Simulation summary

Q: What does r²SCAN give for ThPt2Al2 (P4/nmm)?
A: The density is 11.83 g/cm³, the cohesive energy is 6.09 eV/atom and the states at Fermi level is 0.60 per eV per atom.

Task: estimate the r²SCAN+rVV10 result for monoclinic Se2 Sn1 Sr1 (P2_1/c, No. 14).
Answer: density 5.16 g/cm³, energy above competing phases 9 meV/atom and cohesive energy 4.13 eV/atom

Task: estimate the HSE06 result for orthorhombic Bi1 Cl2 Cu1 Se1 (Pnma, No. 62).
Answer: calculated band gap 1.80 eV
Measurements on it find a band gap of 1.33 eV (powder, 300 K, diffuse reflectance).

Task: estimate the r²SCAN+D4 with independent particles and HSE06's gap result for GaRhI6 (F222) (gap: HSE06, wavelength: 589, thickness: 500).
Answer: electronic permittivity by independent particles 6.78

Q: What does PBE give for MnP (P213) (no spin)?
A: The formation energy is -0.52 eV per atom.
Measurements on MnP (Pnma) find a formation enthalpy of -27 kcal/mol (298 K).

Q: What does r²SCAN give for monoclinic Cu1 Fe3 Na2 O8 (C2/m, No. 12)?
A: The density is 4.09 g/cm³ and the cohesive energy is 4.48 eV/atom.

Task: estimate the PBEsol result for tetragonal Cs2 F4 Sr1 (I4/mmm, No. 139) (compare: mixture).
Answer: volume in PBEsol 23.43 Å³ per atom and formation energy in PBEsol -3.194 eV per atom

Q: What does HSE06 give for rhombohedral magnesium nitride chloride (Mg2NCl) (R-3m, No. 166)?
A: The volume is 13.9 Å³ per atom.

Q: What does r²SCAN give for tetragonal Al1 K1 S4 Si1 (P422, No. 89)?
A: The density is 2.01 g/cm³ and the cohesive energy is 4.23 eV/atom.

Q: What does Boltzmann equation in PET-MAD, on a structure that the potential relaxed and DFT didn't give for hexagonal As1 Cd1 K1 (P6_3/mmc, No. 194) (temperature: 300)?
A: The mean lattice thermal conductivity at 300 K by the Boltzmann equation in a learned potential is 2.13 W/(m K), the lattice thermal conductivity in its best direction at 300 K by the Boltzmann equation in a learned potential is 2.71 W/(m K), the lattice thermal conductivity in its worst direction at 300 K by the Boltzmann equation in a learned potential is 0.99 W/(m K), the ratio of the best direction's lattice thermal conductivity to the worst's at 300 K by the Boltzmann equation in a learned potential is 2.73, the mean lattice thermal conductivity with one isotope of each element at 300 K by the Boltzmann equation in a learned potential is 2.15 W/(m K) and the mean width of the phonons, as a share of their frequency, at 300 K by the Boltzmann equation in a learned potential is 2.8 %.

Task: estimate the r²SCAN result for tetragonal Be1 Ca1 Si1 (I4_1md, No. 109).
Answer: bulk modulus 68 GPa

Q: What does r²SCAN give for orthorhombic Nb1 O4 P1 (Cmcm, No. 63)?
A: The magnetic moment is 0.00 μB per atom.

Q: What does r²SCAN+rVV10 give for orthorhombic strontium iodide (SrI2) (Pca2_1, No. 29)?
A: The density is 4.53 g/cm³ and the cohesive energy is 3.55 eV/atom.
In the lab, SrI2 (Pbca) shows a density of 4.55 g/cm³ and a cohesive energy of 225.5 kcal/mol (experimental atomization energy per formula unit).

Task: estimate the r²SCAN result for rhombohedral Ag1 Cu1 F6 K2 (R3, No. 146).
Answer: formation energy -2.16 eV per atom

Task: estimate the r²SCAN+U result for orthorhombic iron(II) phosphite (FeHPO3) (Cmc2_1, No. 36).
Answer: density 3.26 g/cm³ and energy above competing phases 4 meV/atom

Q: What does PBE give for tetragonal Ba2 Br1 F4 Na1 (P4/mmm, No. 123)?
A: The magnetic moment is 0.00 μB per atom.

Task: estimate the r²SCAN result for orthorhombic As1 N1 O1 Th2 (Cmmm, No. 65).
Answer: magnetic moment 0.00 μB per atom

Q: What does PBE give for tetragonal silver indium telluride (AgInTe2) (I-42d, No. 122)?
A: The density is 5.66 g/cm³, the energy above competing phases is -53 meV/atom and the cohesive energy is 2.71 eV/atom.
Experiment gives AgInTe2 (I-42d) a density of 6.12 g/cm³ (chalcopyrite, X-ray) and a cohesive energy of 2.68 eV per atom (mass spectrometry).

Task: estimate the r²SCAN+rVV10 result for RbTlBr3 (C2/m).
Answer: volume 32.7 Å³ per atom

Task: estimate the r²SCAN+rVV10 result for AgBiCu2I6 (C2).
Answer: formation energy -0.30 eV per atom

Q: What does r²SCAN+rVV10 give for hexagonal Br3 Rb1 V1 (P6_3/mmc, No. 194)?
A: The density is 4.28 g/cm³, the energy above competing phases is -37 meV/atom and the cohesive energy is 3.65 eV/atom.

Q: What does r²SCAN+rVV10 give for trigonal Br9 Cs3 Sc2 (P-3m1, No. 164)?
A: The energy above competing phases is 19 meV/atom.

Q: What does r²SCAN+rVV10 give for rhombohedral Ag3 Bi1 Se3 (R3c, No. 161)?
A: The formation energy is -0.20 eV per atom.

Task: estimate the r²SCAN result for trigonal C1 O2 Th2 (P-3m1, No. 164).
Answer: shear modulus 84 GPa and Young's modulus 216 GPa

Task: estimate the PBE result for KO (Immm).
Answer: formation energy -1.05 eV per atom
When K2O2 (Cmce) is measured, the formation enthalpy is -494.1 kJ/mol, or -1.28 eV/atom (298.15 K).

Task: estimate the HSE06 result for tetragonal Hg1 S4 Si1 Sr1 (I-4, No. 82).
Answer: calculated least direct gap 3.05 eV

Q: What does r²SCAN+D4 give for rhombohedral P1 Te2 Ti2 (R-3m, No. 166)?
A: The formation energy is -1.05 eV per atom.

Q: What does r²SCAN give for orthorhombic B1 Ni1 W1 (Pnma, No. 62)?
A: The shear modulus is 176.6 GPa and the Young's modulus is 451 GPa.

Task: estimate the HSE06 result for cubic Cl6 Ni1 Rb2 (Fm-3m, No. 225).
Answer: calculated band gap 1.66 eV

Q: What does r²SCAN+U give for tetragonal Cu1 Fe1 Lu1 O5 Sr1 (P4mm, No. 99)?
A: The magnetic moment is 0.00 μB per atom.

Task: estimate the r²SCAN+U result for orthorhombic Al1 Mo1 O4 (Cmmm, No. 65).
Answer: formation energy -2.55 eV per atom

Q: What does PBE give for trigonal cesium hexafluoroiridate(IV) (Cs2IrF6) (P-3m1, No. 164)?
A: The calculated least direct gap is 0.10 eV.